Calculated properties

[HSE06] CuSc₂Si₃ (#69): density of states within about 0.4 eV of the Fermi level = 0.259 states/eV per atom
[OFR2] Al₅AuNi₂ (#3): density of states within about 0.4 eV of the Fermi level = 0.310 states/eV per atom
[PBEsol] CoAl₁₃Nb₁₂ (#1), pair arrangement: intermediate: density of states within about 0.4 eV of the Fermi level = 0.575 states/eV per atom
[r2SCAN] rock-salt indium(III) phosphide (#225), Ni atom occupying an In lattice site (NiIn), 1 out of 16: density of states within about 0.4 eV of the Fermi level = 0.406 states/eV per atom
[HISS] TaNbMnB4 (Imm2), Sn substituting for Ta, 1 in 5: density of states within about 0.4 eV of the Fermi level = 0.189 states/eV per atom, spin polarisation near the Fermi level = 8.46 %, net spin moment of the cell = 14.52 μB, largest spin moment on one atom = 3.420 μB
[BEEF-vdW] PtRh₂Ru (#139), Zn atom occupying a Pt lattice site (ZnPt), dopant: Zn, 20%: density of states within about 0.4 eV of the Fermi level = 1.217 states/eV per atom
[BLYP] TaPtSi (Pnma): density of states within about 0.4 eV of the Fermi level = 0.519 states/eV per atom
[optB88-vdW] ReW₃S₄Se₄ (#25): density of states within about 0.4 eV of the Fermi level = 0.239 states/eV per atom, largest spin moment on one atom = 0.004 μB
[HSE06] Cu₈Ag₈PO₁₁ (#21) (remark: doubtful: the cells may be in different spin or electronic states, so their differences needn't come from the stated change): density of states within about 0.4 eV of the Fermi level = 0.221 states/eV per atom
[r2SCAN+D3(BJ)-ATM+SOC] YRu2Zn2C (P4/mmm), neutral H interstitial, 24-atom cell: density of states within about 0.4 eV of the Fermi level = 0.406 states/eV per atom
[r2SCAN-L] Co₆NbTi (#225), Zr atom occupying a Ti lattice site (ZrTi), 1 out of 4: density of states within about 0.4 eV of the Fermi level = 1.128 states/eV per atom
[LDA] GaIn₃N₂As₂ (#38), neutral N antisite on the As site (NAs), supercell size: 32 atoms: density of states within about 0.4 eV of the Fermi level = 0.150 states/eV per atom
[PBEsol] PdPt₃Co₄ (#123), Ga atom occupying a Co lattice site (GaCo) (next to 4 Co, 4 Pd and 4 Pt), dopant: Ga, 25%: density of states within about 0.4 eV of the Fermi level = 1.030 states/eV per atom, spin polarisation near the Fermi level = -61.73 %, net spin moment of the cell = 6.73 μB, largest spin moment on one atom = 1.921 μB
[r2SCAN] Ag5Pb2O6 (P-31m), Fe substituting for Ag (3-fold site), 1 in 10: density of states within about 0.4 eV of the Fermi level = 0.084 states/eV per atom, spin polarisation near the Fermi level = -13.48 %, net spin moment of the cell = 4.043 μB, largest spin moment on one atom = 3.389 μB
[LDA] Ni₂PdFeB₂ (#42): density of states within about 0.4 eV of the Fermi level = 0.784 states/eV per atom, spin polarisation near the Fermi level = -30.37 %, largest spin moment on one atom = 1.937 μB
[PBEsol] Ba6PdN (C2/m), neutral H interstitial, 32-atom cell: density of states within about 0.4 eV of the Fermi level = 1.000 states/eV per atom
[HSE06] PdRhCa₂N (#123), neutral Ca antisite on the Pd site (CaPd), supercell size: 40 atoms (remark: doubtful: the average over energy may be far from the value at the Fermi level itself, and can even change the other way): density of states within about 0.4 eV of the Fermi level = 0.315 states/eV per atom
[r2SCAN+SOC] Pt₁₂ScMg₃ (#123), neutral Sc antisite on the Mg site (ScMg) (site 2 of 2), supercell size: 32 atoms: density of states within about 0.4 eV of the Fermi level = 0.716 states/eV per atom
[r2SCAN] Ir₆FeTa (#51) (remark: not the ground state): density of states within about 0.4 eV of the Fermi level = 0.635 states/eV per atom, spin polarisation near the Fermi level = 17.11 %, largest spin moment on one atom = 3.326 μB
[HISS] Nb₂TaC₂ (#166), Mo atom occupying a Nb lattice site (MoNb), 1 out of 14: density of states within about 0.4 eV of the Fermi level = 0.309 states/eV per atom
[PBEsol] Al₃Co₂Ti₃ (#189), neutral vacancy on the Ti sublattice (VTi), supercell size: 24 atoms: density of states within about 0.4 eV of the Fermi level = 0.727 states/eV per atom
[SCAN] fct PtCo: density of states within about 0.4 eV of the Fermi level = 0.812 states/eV per atom, spin polarisation near the Fermi level = -61.18 %, largest spin moment on one atom = 2.193 μB [observed: ordered moment = 1.7 μB (for Co, on a powder)]
[rev-vdW-DF2] VIr3 (Pm-3m), W substituting for V, 1 in 8: density of states within about 0.4 eV of the Fermi level = 0.694 states/eV per atom
[LDA] PdVTi₃Si₃ (#6): density of states within about 0.4 eV of the Fermi level = 0.917 states/eV per atom
[HSE06] BiZr₈ (#139), neutral vacancy on the Zr sublattice (VZr) (next to 1 Bi and 11 Zr), supercell size: 27 atoms: density of states within about 0.4 eV of the Fermi level = 0.890 states/eV per atom
[r2SCAN+rVV10] TiNb₂Se₆, P atom occupying a Se lattice site (PSe) (next to 1 Nb and 2 Ti) in a sheet, 1 out of 18: density of states within about 0.4 eV of the Fermi level = 0.453 states/eV per atom
[r2SCAN+rVV10] VMoS₂Se₂ (#187), neutral Se antisite on the S site (Se_S), supercell size: 24 atoms: density of states within about 0.4 eV of the Fermi level = 0.292 states/eV per atom, spin polarisation near the Fermi level = -26.20 %, net spin moment of the cell = 3.843 μB, largest spin moment on one atom = 1.025 μB
[LDA] PtMg₁₁Sr (#2), neutral Pt antisite on the Mg site (PtMg) (next to 8 Mg and 2 Pt), supercell size: 26 atoms: density of states within about 0.4 eV of the Fermi level = 0.501 states/eV per atom
[rMS-RPBEl] Mg3Ge2 (P43212): density of states within about 0.4 eV of the Fermi level = 0.309 states/eV per atom
[PBEsol] TlFe₂S₂ (#139): density of states within about 0.4 eV of the Fermi level = 0.441 states/eV per atom
[r2SCAN+D3(BJ)] Al₆Zn₂Rh (#157), neutral vacancy on the Al sublattice (VAl) (4-fold site), supercell size: 27 atoms: density of states within about 0.4 eV of the Fermi level = 0.352 states/eV per atom
[rVV10] In₃Ti₂Hf₃ (#193), Mg atom occupying an In lattice site (MgIn), dopant: Mg, 16.7%: density of states within about 0.4 eV of the Fermi level = 1.207 states/eV per atom